hybrid DFT (HSE06) gives KBr (potassium bromide) in Pm3̄m (at the lattice parameters of TlBr) a calculated smallest direct gap of 5.321 eV. As measured, unstrained KBr (NaCl structure, Fm-3m) has a band gap of 7.5 eV (approximate value). DFT-PBEsol gives Li₄AgInSi₂ (lithium silver indium silicide) in R3̄m (at the lattice parameters of Li₄AgInGe₂) a mean distance to the nearest neighbour of 2.670 Å and a mean distance from the Si site to its 14 nearest neighbours of 2.906 Å. optB86b-vdW gives hcp Ru a volume of 13.5 Å³/atom. As measured, it has a volume of 13.55 Å³/atom (diffraction). DFT-PBEsol predicts that a 2D sheet of SnCuO₂ (tin copper oxide) (uniaxial strain of +1.6% parallel to the shortest primitive vector) (remark: doubtful) has a work function of 5.18 eV. DFT-PBEsol predicts that NaGdO₂ (sodium gadolinium oxide) in I4₁/amd ((001) in-plane biaxial strain of +3%) has a magnetic moment of 1.75 μB/atom. PBEsol+D3(BJ) gives SnSiO₄ in Cmmm a calculated band gap of 1.77 eV. rSCAN predicts that NiAuCu2In2 in P3m1 has a density of states within about 0.2 eV of the Fermi level of 0.279 states/eV per atom. PBE+D3(BJ) gives W4S3Se5 in P3m1 (-1% biaxial strain in the (0001) plane) a lattice constant a of 3.196 Å, a lattice constant c of 25.17 Å, a density of 9.145 g/cm³, a mean distance to the nearest neighbour of 2.476 Å, a shortest distance from Se to its first shell of neighbours of 2.520 Å and a longest distance from Se to its first shell of neighbours of 2.527 Å. PET-OMat-S (machine-learned potential) predicts that Cd₆S₃Se₂Te in Cm has a shear modulus (Hill average) of 15.64 GPa and a Young's modulus (Hill average) of 42.12 GPa. DFT (LDA) predicts that Pb2Sn4Se3Te3 in P2/m (-1.2% biaxial strain in the (001) plane) has an energy relative to the unstrained cell of 2.116 meV/atom and a mean in-plane stress, positive in tension of -0.986 GPa. DFT (r2SCAN) gives PbBiInTe₄ (lead bismuth indium telluride) in I4̄m2 a formation energy of -0.24 eV/atom. EAM (force field) gives Ni3Fe in R-3m (-1% biaxial strain in the (0001) plane) a volume of 10.9 Å³/atom. As measured, unstrained Ni3Fe (Pm-3m) has a volume of 11.14 Å³/atom (diffraction). vdW-DF-cx predicts that a 2D sheet of VWSe₄ (vanadium tungsten selenide) (under an in-plane biaxial strain of +4%) has a density of states within about 0.2 eV of the Fermi level of 0.566 states/eV per atom, a spin polarisation near the Fermi level of -9.13 % and a largest spin moment on one atom of 0.304 μB. DFT-PBE predicts that Sn3Si4Ge7 in R3m (+1.5% biaxial strain in the (0001) plane) has an energy relative to the unstrained cell of 4.400 meV/atom and a mean in-plane stress, positive in tension of 1.911 GPa. hybrid DFT (HSE06) gives CdHgSTe in P3m1 ([0001] axis strained by +2.4%, remaining dimensions unchanged) a calculated band gap of 0.26 eV. PBE+D3(BJ) predicts that WSnS₄ (tungsten tin sulfide) in Pmma ([010] axis strained by +1%, remaining dimensions unchanged) has a mean distance to the nearest neighbour of 2.445 Å, a shortest distance from S to its first shell of neighbours of 2.359 Å and a longest distance from S to its first shell of neighbours of 2.439 Å.